PET-MAD-S 1.6 (machine-learned potential) gives Ca3SnF2 (Cmcm) (-0.8% biaxial strain in the (001) plane) a V/N of 22.9 Å³ per atom.

HSE06 predicts that LaZr2Ga2 (Fmmm, no. 69) has a V/N of 23.8 Å³ per atom.

rev-vdW-DF2 predicts that BaSrPt2Ge6 (Amm2) (-0.5% uniaxial strain along [001]) has a V/N of 22.1 Å³ per atom.

HSE12s+SOC gives Ti2Ru3Al (P4/mmm) a V/N of 13.8 Å³ per atom.

PET-OMAD-S+D3(BJ) (machine-learned potential) gives tetragonal strontium hafnium oxide (I4/mcm, no. 140) (+2% biaxial strain in the (001) plane) a V/N of 13.6 Å³ per atom.

PBEsol gives KCuO (I4/mmm, no. 139) (-3% biaxial strain in the (001) plane) a V/N of 18.4 Å³ per atom. Experiment gives unstrained KCuO (I4/mmm) a volume of 19.82 Å³/atom (diffraction).

PET-MAD-S 1.6 (machine-learned potential) gives Zr3AgZn2 (P4/mmm, no. 123) (-1.6% biaxial strain in the (001) plane) a V/N of 18.8 Å³ per atom.

r²SCAN predicts that Lu3C2 (P-3m1) has a V/N of 19.0 Å³ per atom.

BEEF-vdW predicts that Cu2Al (Cmcm, no. 63) has a V/N of 13.0 Å³ per atom.

EAM (force field) gives CuAl4 (I4/mmm, no. 139) a V/N of 15.8 Å³ per atom.

r2SCAN+D3(BJ) gives arsenic (P-3m1, no. 164) a V/N of 24.9 Å³ per atom. As measured, As (R-3m) has a volume of 21.53 Å³/atom (diffraction).

HSE12 gives Pb4Sn2S2TeSe3 (C2) a V/N of 28.9 Å³ per atom.

rev-vdW-DF2 gives germanium disulphide (P42/nmc, no. 137) a V/N of 22.2 Å³ per atom. In the lab, GeS2 (I-42d) shows a volume of 22.88 Å³/atom (diffraction).

r²SCAN predicts that GaAl3SbAs3 (R3m) has a V/N of 24.3 Å³ per atom.

TM predicts that Pd3PtS4 (Fmmm, no. 69) has a V/N of 18.5 Å³ per atom.

LDA gives ScPt2In (P4/mmm, no. 123) a V/N of 17.0 Å³ per atom.